Computed values

## triclinic BiBaO3 (P-1), Te-for-Bi substitution (Te_Bi) (site 2 of 2), substituted fraction x = 1/6
GGA-PBEsol results
lattice constant a: 6.110 angstrom
b: 6.110 angstrom
lattice parameter c: 6.143 angstrom
average nearest-neighbor distance at the 6-coordinate dopant site: 1.965 angstrom
change in average atomic volume: -0.104 %

## tetragonal Pt4Ta (110) (I4/m), 13.3 Å thick film
r²SCAN results
surface energy per unit area: 2.19 J/m²

## monoclinic Ir3Co5RhTi3 (P2/m)
r²SCAN results
crystallographic density D_x: 12.31 g/cm³
b: 3.644 angstrom
cell angle beta (conventional cell): 108.4 deg
average bond length from Ir to its 12 closest atoms: 2.610 angstrom

## In3Se2S2 (R3m), neutral S vacancy (site 1 of 2), 28-atom cell
GGA-PBEsol results
electronic DOS in a window of about ±0.4 eV centered on the Fermi energy: 0.232 states/eV per atom

## chalcopyrite MgSiP2 (I-42d), Ga-for-Mg substitution (Ga_Mg), substituted fraction x = 1/16
HSE06 results
calculated maximum bandgap in the neighbourhood of the Fermi energy: 1.854 eV
calculated energy gap between occupied and unoccupied states: 0.000 eV
observed: undoped MgSiP2 (chalcopyrite, I-42d): band gap = 2.34 eV (UV-vis-NIR transmittance)

## T′-CuLa2O4, Re-for-Cu substitution (Re_Cu), substituted fraction x = 1/5
vdW-DF2 results
remark: doubtful: it includes the strain energy of another functional's geometry
ΔE_sub: -1.33 eV

## tetragonal Hf2As (P4/nmm)
r²SCAN results
index of refraction at 589 nm: 3.142
index of refraction at 193 nm: 1.898
optical constant k at λ = 193 nm: 2.374

## monoclinic VHf2S2Se4 (Cm)
HSE06+D3(BJ) results
calculated E_g: 0.00 eV

## PdLaGe2, (001)-cut slab, roughly 9 Å in thickness, outermost La sites occupied by Lu
OFR2 results
electronic DOS in a window of about ±0.2 eV centered on the Fermi energy: 0.497 states/eV per atom

## rhombohedral Ni3Pt (11-20) (R-3m), 7.8 Å thick film
HSE06 results
calculated E_g: 0.00 eV

## orthorhombic ZnPt2Ti3 (Pmma), Zr-for-Ti substitution (Zr_Ti) (next to 4 Pt, 4 Ti and 4 Zn), substituted fraction x = 1/12
r²SCAN results
electronic DOS in a window of about ±0.4 eV centered on the Fermi energy: 0.655 states/eV per atom
spin polarization near E_F: 5.88 %

## trigonal Mn2Cu2Ca3As4 (P-3m1), neutral Cu-site vacancy (V_Cu), supercell of 33 atoms
GGA-PBEsol results
electronic DOS in a window of about ±0.4 eV centered on the Fermi energy: 0.278 states/eV per atom
net spin magnetic moment per cell: 0.043 μB
maximum atom-resolved spin moment: 3.438 μB